Calculated properties

CdS3Te2Zn4 [R3m], under an applied pressure of 2 GPa; HSE12s (remark: without LO-TO splitting); highest-frequency Γ mode without LO–TO splitting: 346 cm^-1
CuIr2Ta [Fm-3m]; PBEsol (remark: without LO-TO splitting); highest-frequency Γ mode without LO–TO splitting: 197 cm^-1
SrPbSO6 [P312], on the lattice of CaPbSO6; HSE06 (remark: without LO-TO splitting); highest-frequency Γ mode without LO–TO splitting: 793 cm^-1
AgAlHg2Te4 [I-42m], under an applied pressure of 1.5 GPa; r2SCAN (remark: without LO-TO splitting); highest-frequency Γ mode without LO–TO splitting: 308 cm^-1
LiNaO4Te [I-4], uniaxial [110] strain of +2.4%, laterally clamped; HSE06 (remark: without LO-TO splitting); highest-frequency Γ mode without LO–TO splitting: 813 cm^-1
AlCd2 [Cmmm]; vdW-DF-C09 (remark: without LO-TO splitting); highest-frequency Γ mode without LO–TO splitting: 207 cm^-1
PtSe [R3m]; optB88-vdW (remark: without LO-TO splitting); highest-frequency Γ mode without LO–TO splitting: 228 cm^-1
AgAuCu4 [F-43m], lattice fixed to that of AuCu4In; HSE06 (remark: without LO-TO splitting); highest-frequency Γ mode without LO–TO splitting: 286 cm^-1
indium orthotantalate [I41/a]; r2SCAN (remark: without LO-TO splitting); highest-frequency Γ mode without LO–TO splitting: 798 cm^-1 [experiment: InTaO4 (P2/c): highest zone-centre phonon = 829 cm⁻¹ (powder, Raman scattering)]
FNa3O4 [I4/mmm]; r2SCAN (remark: without LO-TO splitting); highest-frequency Γ mode without LO–TO splitting: 1209 cm^-1
Br2Cl4Cs2Pb [I4/mmm], lattice fixed to that of Cs2GeCl4Br2; PET-MAD-S 1.6 (machine-learned potential) (remark: without LO-TO splitting); highest-frequency Γ mode without LO–TO splitting: 259 cm^-1
AlGaIn2Se4 [I-42m]; WC (remark: without LO-TO splitting); highest-frequency Γ mode without LO–TO splitting: 389 cm^-1
Mg2HfZr7Zn2 [I4mm], +1% uniaxial strain along [001]; PBEsol (remark: without LO-TO splitting); highest-frequency Γ mode without LO–TO splitting: 231 cm^-1
Ni4SnZr [F-43m]; HSE06 (remark: without LO-TO splitting); highest-frequency Γ mode without LO–TO splitting: 351 cm^-1
Lu4S4SeTe [C2/m]; PET-MAD-S 1.6 (machine-learned potential) (remark: without LO-TO splitting); highest-frequency Γ mode without LO–TO splitting: 326 cm^-1
Au2S4SiZn [Pmn21]; PBEsol (remark: without LO-TO splitting); highest-frequency Γ mode without LO–TO splitting: 514 cm^-1
Co2NiTa2V [C2/m]; HSE06 (remark: without LO-TO splitting); highest-frequency Γ mode without LO–TO splitting: 361 cm^-1
Ni4Zn3Al [I4/mmm], at 2.5 GPa; HSE03 (remark: without LO-TO splitting); highest-frequency Γ mode without LO–TO splitting: 332 cm^-1
MgPb2SnSe4 [C2/m]; r2SCAN (remark: without LO-TO splitting); highest-frequency Γ mode without LO–TO splitting: 192 cm^-1
delafossite silver indium oxide [R-3m], uniaxial strain ∥ [11-20]: +1%; PBEsol (remark: without LO-TO splitting); highest-frequency Γ mode without LO–TO splitting: 600 cm^-1 [experiment: unstrained AgInO2 (3-layer polytype, R-3m): highest zone-centre phonon = 614 cm⁻¹ (powder, Raman)]
CdSnS2 [P4/mmm], on the lattice of CdPbS2; optB88-vdW (remark: without LO-TO splitting); highest-frequency Γ mode without LO–TO splitting: 154 cm^-1
CrB-type vanadium monoboride, (100) plane strained biaxially by +2.4%; vdW-DF3-opt2 (remark: without LO-TO splitting); highest-frequency Γ mode without LO–TO splitting: 718 cm^-1
N3TaW2 [P4/mmm]; HSE06 (remark: without LO-TO splitting); highest-frequency Γ mode without LO–TO splitting: 667 cm^-1
Ca2Ge2La4NO [I4/mmm]; PET-OMat-S (machine-learned potential) (remark: without LO-TO splitting); highest-frequency Γ mode without LO–TO splitting: 382 cm^-1